Computed values

hexagonal C1 Te1 V2 in P6_3/mmc
functional: hybrid DFT (HSE06)
elastic constant C33: 229.2 GPa
elastic constant C44: 30.35 GPa
Poisson's ratio (Hill average): 0.390
longitudinal speed of sound in a polycrystal: 5.363 km/s
transverse speed of sound in a polycrystal: 2.274 km/s
elastic Debye temperature: 320.8 K

monoclinic As1 Ba1 Cu1 O1 Sr1 in Cm
functional: DFT (r2SCAN)
remark: doubtful: a label or description may not fit the structure that was computed
calculated band gap: 0.69 eV

orthorhombic K1 Na1 Nb2 Se6 in Cmm2
functional: DFT-PBEsol
remark: without LO-TO splitting
highest zone-center phonon frequency: 317 cm⁻¹

Bi5As4Te in Immm, at 3 GPa
functional: SevenNet-l3i5 (machine-learned potential)
volume: 27.4 Å³ per atom

orthorhombic Al1 C2 V5 in Immm
functional: hybrid DFT (HSE06)
calculated band gap: 0.00 eV

cubic Fe11 Ir4 Mn1 in Pm-3m, -0.8% (001) biaxial strain
functional: DFT (r2SCAN)
net magnetic moment: 2.44 μB per atom

monoclinic H8 Sn1 Sr2 in C2/m, -1% (001) biaxial strain
functional: PET-OMAD-S (machine-learned potential)
energy relative to the unstrained cell: 0.485 meV/atom
mean in-plane stress, positive in tension: -0.589 GPa

β-acetonitrile (C2H3N) in Cmc21
functional: GW (G0W0 from PBEsol)
calculated smallest direct gap: 10.71 eV

inverse spinel NiGa2O4 in Imma
functional: mTASK
largest spin moment on one atom: 1.706 μB

triclinic CH6N3O4Re in P-1, 4 GPa
functional: r²SCAN+D3(BJ)
calculated smallest direct gap: 3.438 eV

hexagonal Hg1 Pb1 Te2 in P6_3mc
functional: DFT (LDA)
hole mass (harmonic mean over directions): 0.378 m_e

trigonal Ag1 Co4 Ni3 in P3m1, -2.25% biaxial (0001) strain at constant perpendicular cell length
functional: DFT (r2SCAN)
density of states within about 0.2 eV of the Fermi level: 0.883 states/eV per atom
spin polarisation near the Fermi level: -68.80 %
largest spin moment on one atom: 1.850 μB
energy relative to the unstrained cell: 19.35 meV/atom
mean in-plane stress, positive in tension: -12.42 GPa

fcc Ir in Fm-3m
functional: DFT (LDA)
density of states within about 0.2 eV of the Fermi level: 0.869 states/eV per atom
mean Fermi velocity: 8.236 10⁵ m/s

NaVS2 in R3m
functional: SCAN
remark: not the ground state
largest spin moment on one atom: 1.850 μB

trigonal S2 Se4 V1 Zr2 in P3m1
functional: rVV10
formation energy: -1.18 eV per atom

tetragonal K1 Li4 Rb3 Te4 in I4mm, -1.5% (001) biaxial strain
functional: HISS
calculated smallest direct gap: 3.471 eV

CoNi2Cu2 in Imm2
functional: MACE-MPA-0 (machine-learned potential)
remark: without LO-TO splitting
highest zone-center phonon frequency: 242 cm⁻¹

La5TiSe4 in I4/m
functional: DFT (r2SCAN)
density of states within about 0.2 eV of the Fermi level: 0.592 states/eV per atom
spin polarisation near the Fermi level: -21.00 %
largest spin moment on one atom: 2.538 μB

monoclinic C10H8N2 in P2_1/c, uniaxially strained by +2% along [001]
functional: HSE06+D3
volume: 10.6 Å³ per atom
experiment: unstrained C10H8N2 (P21/c): volume = 10.67 Å³/atom (100 K, diffraction)

orthorhombic Fe1 Ir2 Nb3 Ti6 in Cmmm
functional: DFT-PBEsol
net magnetic moment: 0.01 μB per atom

monoclinic Al1 As5 Ga6 N2 in Cm
functional: DFT (r2SCAN)
hole mass (harmonic mean over directions): 0.127 m_e

monoclinic Ga2 S3 in Cm, uniaxially strained by +1.6% along [001]
functional: LMBJ
remark: doubtful
hole mass (harmonic mean over directions): 1.371 m_e

tetragonal Ca1 Nb2 O6 Sr1 in I-42m
functional: MACE-MPA-0 (machine-learned potential)
volume: 13.1 Å³ per atom

UMo6S8 in R-3, +2% biaxial strain in the (10-10) plane
functional: DFT-PBEsol
net magnetic moment: 0.13 μB per atom